Computed values

* rhombohedral indium(II) sulfide in R3m, -3.6% biaxial strain in the (0001) plane: BEEF-vdW volume per atom 27.7 A^3/atom [experimental value: unstrained InS (Pnnm): volume = 23.29 Å³/atom (diffraction)]
* monoclinic Be2Pb4S3Se3 in C2/m: r2SCAN average of the 6 shortest interatomic distances from the Be site 2.573 Å
* V6SnGe in Pm-3: PBEsol K_0 187 GPa
* Ta3Nb2Mo in Cmmm: TM ΔE_f -0.06 eV atom⁻¹
* tetragonal Al2Sc3Zn in P4/mmm, +3% biaxial strain in the (110) plane: HSE06 lowest zone-center optical phonon frequency (negative if imaginary) 113.0 cm⁻¹
* orthorhombic Ge2La2NbZr in Immm: PBEsol lowest zone-center optical phonon frequency (negative if imaginary) 73.06 cm⁻¹
* Ni2AgSn in Cmcm: PBEsol (remark: without LO-TO splitting) highest optical phonon frequency at Γ 237 cm⁻¹
* MoPtGe in P21/m: r2SCAN θ_D from elastic constants 273.6 K
* monoclinic hafnium zirconate in Pc: r2SCAN volume per atom 11.7 A^3/atom
* BaSnN2 in P4/nmm: r2SCAN volume per atom 17.9 A^3/atom
* tetragonal F2S2Sr2Zn in P-4m2: r2SCAN volume per atom 19.1 A^3/atom
* Sn3TaC in Pm-3m: PBEsol lowest zone-center optical phonon frequency (negative if imaginary) -31.05 cm⁻¹